Simulation summary

Q: What does r²SCAN+D3(BJ) give for an isolated sheet of Cu2ZrS3 [P21/m, No. 11] (number of layers: 2) (remark: doubtful: the cells may differ in a second way, such as a distortion that only some of them made, so their differences needn't come from the stated change)?
A: The calculated band gap is 0.71 eV.

Q: What does BEEF-vdW give for neutral Nb_Sc in ScNbSi [P4/nmm, No. 129] (24-atom supercell, referenced to the pure elements) (remark: doubtful: it includes the strain energy of another functional's geometry)?
A: The formation energy is 0.44 eV.

Task: estimate the r2SCAN result for the (11-20) surface of HgP2 [P63/mmc] (9.9 Å film) (remark: doubtful).
Answer: density of states within about 0.2 eV of the Fermi level 0.245 states/eV per atom

Task: estimate the SevenNet-0 (machine-learned potential) result for the (100) surface of CaPdMnGe2 [I-4m2] (8.3 Å film).
Answer: surface energy 0.84 J/m²

Task: estimate the r²SCAN+SOC result for Ge substituting for C in Hf6C [P-31m] (1 in 4).
Answer: density of states within about 0.4 eV of the Fermi level 0.751 states/eV per atom

Task: estimate the HSE06 result for a neutral Sb-on-Ge antisite in Hf2GeSb [P63/mmc] (32-atom cell).
Answer: density of states within about 0.4 eV of the Fermi level 0.375 states/eV per atom

Task: estimate the r2SCAN result for neutral V_Cl in TlCdCrCl6 [P312, No. 149] (supercell size: 27 atoms).
Answer: net spin moment of the cell 10 μB and largest spin moment on one atom 3.548 μB

Q: What does TASK give for the (100) surface of YbNi2Ge2 [I4/mmm] (8.0 Å film) (remark: 4f levels left out)?
A: The calculated band gap is 0.00 eV.
Experiment gives bulk YbNi2Ge2 (I4/mmm) a band gap of 0 eV (a metal, no gap).

Task: estimate the PBEsol result for Pt_Bi (site 2 of 2) in β-bismuth tantalate (substitution level 1/4).
Answer: substitution energy 3.95 eV

Q: What does PBEsol give for the (1 0 0) surface plane of Fe2Pd8Ag [C2/m, No. 12] (19.8 Å thick layer)?
A: The calculated band gap is 0.00 eV.

Q: What does AK13 give for copper germanium selenide [Cmc21, No. 36]?
A: The electron effective mass is 0.11 electron masses.

Q: What does LDA give for neutral Sc_In in ScIr2In [Fm-3m, No. 225] (32-atom supercell, referenced to the pure elements) (remark: doubtful: it includes the strain energy of another functional's geometry)?
A: The formation energy is -1.59 eV.

Q: What does HSE06 give for a (001)-oriented film of MgZrSb (~7 Å thick, indexed on the ordered crystal's axes, outermost Mg replaced by Zn)?
A: The work function is 4.25 eV.

Q: What does N12 give for Sc2VNi9 [P4/mmm, No. 123]?
A: The density of states within about 0.4 eV of the Fermi level is 0.665 states/eV per atom.

Q: What does HISS give for the (1 0 0) surface plane of Zr8Au [I4/mmm, No. 139] (4.8 Å thick layer)?
A: The work function is 3.36 eV.

Task: estimate the r2SCAN result for Nb substituting for Au in A15 Ta3Au [Pm-3n] (12.5% Nb).
Answer: lattice constant a 5.217 Å, mean distance from the doped site to its 12 nearest neighbours 2.894 Å and change in volume per atom 0.480 %

Q: What does HSE12s give for Hf_V in V3W5 [Im-3m, No. 229] (substitution level 1/12)?
A: The density of states within about 0.4 eV of the Fermi level is 0.583 states/eV per atom.

Task: estimate the SOGGA result for Cd_In in LaScIn [P4/nmm, No. 129] (substitution level 1/8).
Answer: density of states within about 0.4 eV of the Fermi level 1.248 states/eV per atom

Task: estimate the r²SCAN+SOC result for neutral S_Se (next to 3 Hg and 1 Zn) in HgZn2SSe2 [P3m1, No. 156] (24-atom supercell, referenced to the pure elements).
Answer: formation energy -0.19 eV

Q: What does PBEsol give for the (10-11) surface plane of HfMn6Sn6 [P6/mmm, No. 191] (4.1 Å thick layer)?
A: The density of states within about 0.2 eV of the Fermi level is 0.879 states/eV per atom, the spin polarisation near the Fermi level is 8.67 % and the largest spin moment on one atom is 3.175 μB.

Task: estimate the PBEsol result for Si_Ga in InGa2As2Sb [I-4m2, No. 119] (substitution level 1/10) (remark: doubtful).
Answer: substitution energy 0.80 eV

Q: What does r²SCAN+SOC give for neutral Zn_Nb in NbZn2Ga [P4/mmm, No. 123] (32-atom supercell, referenced to the pure elements)?
A: The formation energy is 2.62 eV.

Task: estimate the PBEsol result for BaAlSnH [P3m1, No. 156].
Answer: formation energy -0.56 eV per atom

Task: estimate the r2SCAN result for the (1 0 0) surface plane of ScZr2In3 [Cmmm, No. 65] (8.8 Å thick layer).
Answer: work function 3.89 eV

Q: What does HSE06 give for Cd_Al in Au7Al3 [P63mc, No. 186] (substitution level 1/12)?
A: The substitution energy is 0.58 eV.

Task: estimate the r²SCAN+rVV10+SOC result for Ta3Ti3In2 [I4mm, No. 107].
Answer: volume 18.2 Å³ per atom

Task: estimate the mBEEF result for a (10-10)-oriented film of Ca2Pd4InSn (approximately 8 Å thick).
Answer: density of states within about 0.2 eV of the Fermi level 0.461 states/eV per atom

Task: estimate the HSE06 result for neutral V_Hf in Hf3Zr3In [P63/m, No. 176] (28-atom supercell, referenced to the pure elements) (remark: doubtful: it includes the strain energy of another functional's geometry).
Answer: formation energy 2.31 eV

Task: estimate the HISS result for the (0 1 0) surface plane of BaScAuSe3 [P21/m, No. 11] (6.1 Å thick layer).
Answer: calculated band gap 2.15 eV

Q: What does PBEsol give for neutral Ge_Si (next to 3 C and 1 Ge) in Si3C2Ge [C222, No. 21] (supercell size: 24 atoms)?
A: The mean outward shift of the defect site's first shell of neighbours is 0.072 Å and the largest shift of a host atom is 0.085 Å.

Task: estimate the SevenNet-l3i5 (machine-learned potential) result for BeAg2SiTe4 [I-4, No. 82].
Answer: formation energy -0.17 eV per atom

Task: estimate the N12 result for the (11-20) surface of GaAlBi2 [R3m] (11.2 Å film) (remark: doubtful: it includes the strain energy of another functional's geometry).
Answer: surface energy 0.35 J/m²